First-principles data

When perovskite samarium orthochromite is calculated with PBE+U, the compressional wave velocity vp is 6.48 km/s, the shear-wave speed is 3.57 km/s and the characteristic Debye temperature Θ is 521 K.

In experiments on Bi2O2Se (I4/mmm), the formation enthalpy is -437.7 kJ/mol, or -0.9072 eV/atom (298 K, temperature dependence of measured decomposition pressure). We ran optB86b-vdW on bismuth oxyselenide (I4/mmm) and found that its heat of formation is -1.08 eV atom⁻¹.

Experimentally, BeAl2O4 (Pnma) has a band gap of 9.0 eV (approximate value). We ran HSE06 on olivine-type beryllium aluminum oxide (structure from r2SCAN relaxation) and found that its calculated energy gap is 8.33 eV.

In experiments on Na2SO3 (P-3), a = 5.459, c = 6.165 Å. We ran SCAN on sodium sulphite (P3̄) and found that its a-axis lattice constant is 5.417 Å and its c lattice constant is 5.999 Å.